CsMnOsO6 [P312] by HSE06 -> net magnetic moment μ 0.44 μB per atom
Ca2NF [Fd-3m] by PET-MAD-S 1.6 (machine-learned potential) -> polycrystalline longitudinal sound velocity 6.830 km/s, isotropic aggregate V_S 4.122 km/s, Θ_D (elastic) 545.4 K
P1 Se1 U1 [P4/nmm, no. 129], under uniaxial strain of +2.4% in the [001] direction, other dimensions fixed by LDA -> mean density of states in a window of roughly ±0.2 eV centred on E_F 2.147 states/eV per atom, spin polarisation near the Fermi level 77.44 %, largest atomic spin magnetic moment 1.929 μ_B [experimental value: unstrained P1 Se1 U1 (P4/nmm): ordered moment 1.35 μB (for U, 4 K, neutron powder diffraction)]
Ag4SnSiS2Te4 [Cm], +3.6% uniaxial strain along [010] by HSE06 -> calculated bandgap 0.89 eV